Simulation summary

At the r2SCAN level, barite-type SrSO₄ shows a cell volume per atom of 12.8 Å³ per atom. Experiment gives SrSO4 (Pnma) a volume of 12.83 Å³/atom (diffraction). At the HSEsol level, tarapacaite (K₂CrO₄) shows a ΔE_f of -1.91 eV/atom. Experimentally, K2CrO4 (Pnma) has a formation enthalpy of -1403.7 kJ/mol (298 K). According to PBE0, OsO₄ (C2/c) has a theoretical band-gap energy of 5.94 eV. According to SCAN, L12 Pd₃Pb has a ΔE_f of -0.26 eV/atom. Measurements on it find a formation enthalpy of -118 kJ/mol, or -0.307 eV per atom (give or take 0.032, by direct synthesis calorimetry). At the HSE06+D3 level, rock-salt HfN (Fm-3m) shows a ΔE_f of -1.94 eV/atom. Experiment gives HfN (Fm-3m) a formation enthalpy of -369.2 kJ/mol (298.15 K). At the G₀W₀@r2SCAN level, La₂ZrS₅ (Pnma) (r2SCAN-optimized structure) shows a theoretical band-gap energy of 2.26 eV. At the r2SCAN level, LiBa₄Ta₃O₁₂ (P6₃mc) (cell and ions relaxed in r2SCAN+rVV10) shows a high-frequency dielectric constant of 4.35. According to vdW-DF3-opt2, Cr2GaC (P63/mmc) has a lattice parameter along the a axis of 2.860 Å and a unit-cell parameter c of 12.410 Å. In experiments on it, a = 2.885, c = 12.606 Å (295 K, powder XRD).